Calculated properties

LiCo2GaO4 (I-42m) was studied in DFT (PBEsol) (remark: not the ground state), where its lowest q = 0 optical phonon frequency ν_opt (minus sign if imaginary) equals 133.9 1/cm.

Cs6OTe2 (P-3m1) was studied in DFT (PBEsol), where its elastic constant C33 equals 23.05 GPa, its elastic constant C44 equals 5.69 GPa, its ν_VRH equals 0.275, its longitudinal sound speed in the polycrystalline material equals 2.256 km/s, its S-wave velocity of the polycrystalline material equals 1.257 km/s and its Debye characteristic temperature from elastic data equals 120.9 K.

Li2CdGeBr6 (R3) was studied in TASK, where its CBM effective mass equals 0.84 m₀.

beta-TeO3 ([0001] axis strained uniaxially by -1.6%) was studied in DFT (r2SCAN), where its unit cell dimension a equals 4.971 Å, its c-axis length equals 12.85 Å, its D_calc equals 6.360 g cm⁻³, its ⟨dNN⟩ equals 1.911 Å, its shortest Te nearest-neighbour distance equals 1.911 Å and its maximum distance from Te to its first-shell neighbors equals 1.911 Å. When unstrained TeO3 (R-3c) is measured, a = 4.9, c = 13.02 Å (powder X-ray diffraction) and the density is 5.07 g/cm³.